With HSE, we obtain for a (0 0 1)-oriented surface of N₄Ti₃V₂ (C2/m, #12) (slab thickness = 12.4 Å) an electron work function of 3.9 eV. With DD-r²SCANH, we obtain for Ni_Nb in tetragonal perovskite KNbO₃ (Ni doping level: 25%) a calculated widest band gap in the vicinity of the Fermi level of 1.103 eV and a calculated E_LUMO − E_HOMO of 0.000 eV. With HSEsol, we obtain for a 2D form of MgPSe₃ (R3̄, #148) (3-layer-thick film) an electron affinity of 3.6 eV. Calculations on a (1 0 0)-oriented surface of Ag₂GeHgSe₄ (I4̄2m, #121) (slab thickness = 5.9 Å) with GGA-PBEsol yield an ionization potential (IP) of 5.7 eV. Calculations on Zn_Ga in wurtzite GaP (P6₃mc, #186) (sublattice concentration 1/18) with rev-vdW-DF2 yield a calculated widest band gap in the vicinity of the Fermi level of 1.295 eV and a calculated E_LUMO − E_HOMO of 0.000 eV. In experiments on GaP (wurtzite, P63mc), the band gap is 2.13 eV (nanostructure, 4 K). With HSE, we obtain for Al₄CdP₃SbSe (Pm, #6) a calculated VBM–CBM gap of 1.2 eV. With PET-OMAD-S (machine-learned potential), we obtain for Sb_Pt (site 4 of 4) in Pt₄SSe₇ (P3m1, #156) (sublattice concentration 1/12) (remark: doubtful: it includes the strain energy of another functional's geometry) a substitution energy E_sub of 0.7 eV. Calculations on Au substituting for Pd in BaPd2P (I41/amd) (1 in 16) with N12 (remark: doubtful: it includes the strain energy of another functional's geometry) yield a substitution energy E_sub of 0.1 eV. With r²SCAN, we obtain for Cd_Mo in Al₅Mo (P6₃22, #182) (sublattice concentration 1/6) an electronic density of states near the Fermi level (within about 0.4 eV) of 0.280 states/eV per atom. Calculations on AlFeGe (P4/nmm, #129) with GGA-PBEsol (remark: without LO-TO splitting) yield a maximum zone-center phonon frequency (no LO-TO splitting) of 361 cm^-1. With GGA-PBEsol, we obtain for a slab model of the (101) surface of AgAs₂Sc (thickness ≈ 11 Å, indices referred to the ordered cell) a calculated VBM–CBM gap of 0.0 eV. Calculations on PtS₂ (Fd3̄m, #227) with MACE-MPA-0+D3(BJ) (machine-learned potential) yield an average volume per atom of 20 Å³/atom. Measurements on PtS2 (P-3m1) find a volume of 18.26 Å³/atom (diffraction).